According to HSE06 hybrid DFT, tialite (Al2TiO5) has a calculated energy band gap of 4.8 eV.
According to r2SCAN meta-GGA, LiBe2P2 (P-3m1) has a calculated energy band gap of 0.0 eV.
At the r2SCAN meta-GGA level, KCdAs (P4/nmm) shows a calculated energy band gap of 0.7 eV.
At the r2SCAN meta-GGA level, AgMo6Se2S6 (R-3) shows a calculated energy band gap of 0.0 eV.
According to HSE06 hybrid DFT, fergusonite LuNbO4 has a calculated energy band gap of 5.3 eV.
At the HSE06 hybrid DFT level, CuSi2P3 (Imm2) shows a calculated energy band gap of 0.3 eV.
According to evGW0, InTiNbO6 (P4_2) has a calculated energy band gap of 4.3 eV.
According to HSE06 hybrid DFT, Hg2GeSe4 (I-42m) has a calculated energy band gap of 1.4 eV. Experiment gives Hg2GeSe4 (I-4) an optical gap of 1.17 eV (at an unstated temperature, by diffuse reflectance).